Computed values

| Formula | Symmetry | Theory | Result | experimental value |
|---|---|---|---|---|
| GdScAu₂ | Fm-3m, cubic | r2SCAN | shear modulus 15 GPa; Young's modulus 42 GPa | - |
| MgMn2Cr2O8 | C2/m | r2SCAN | largest atomic moment 2.48 μB; magnetisation 0.00 T; lead of parallel spins over the best other order -17 meV per magnetic atom | - |
| Sc2O3 | R-3c | HSE06 | calculated least direct gap 6.19 eV; density 3.94 g/cm³; energy above competing phases 40 meV/atom | Sc2O3 (Ia-3): band gap 5.9 eV (single crystal); Sc2O3 (body-centred cubic, Ia-3): density 3.864 g/cm³ |
| elpasolite Rb₂NaYF₆ | - | r2SCAN+rVV10 | density 3.91 g/cm³; energy above competing phases 7 meV/atom; cohesive energy 4.87 eV/atom | - |
| PbThBr₆ | R-3, rhombohedral | r2SCAN+rVV10 | volume 35.6 Å³ per atom | - |
| Fe₄Co₃Ga | Im-3m, cubic | r2SCAN | formation energy -0.12 eV per atom | - |
| ThPtP | P-6m2 | r2SCAN | net magnetic moment 0.00 μB per atom | - |
| RbNaTe | P4/nmm, tetragonal | r2SCAN+rVV10 | net magnetic moment 0.00 μB per atom | - |
| K₄(CO₃)(O₂) | P-1, triclinic | PBEsol | density 2.25 g/cm³ | - |
| TaPO₂N₂ | P4₃22, tetragonal | r2SCAN+rVV10 | density 7.47 g/cm³; energy above competing phases -9 meV/atom; cohesive energy 6.36 eV/atom | - |
| ordered AgTe₀.₅S₁.₅ | Cmc2₁, orthorhombic | r2SCAN with spin-orbit coupling | overall share of the conduction edge's spins on one axis in r2SCAN 91 %; valley splitting of the valence edge in r2SCAN 0.000 meV | - |
| NdMg₂Pt₃In₃ | Amm2, orthorhombic | r2SCAN | formation energy -0.77 eV per atom | - |
| Nb₃Hg | Pm-3n, cubic | r2SCAN | density 10.82 g/cm³; energy above competing phases 96 meV/atom; cohesive energy 4.84 eV/atom; states at Fermi level 1.55 per eV per atom | - |
| CsHSO4·H2O | P21 | r2SCAN+rVV10 | density 3.20 g/cm³; energy above competing phases 12 meV/atom; cohesive energy 4.02 eV/atom | - |
| TcRhGeAs | P2₁/m, monoclinic | PBEsol | formation energy -0.38 eV per atom | - |
| niobium tetrachloride | C2/m, monoclinic | r2SCAN+D4 | volume 25.0 Å³ per atom | volume 24.57 Å³/atom (diffraction) |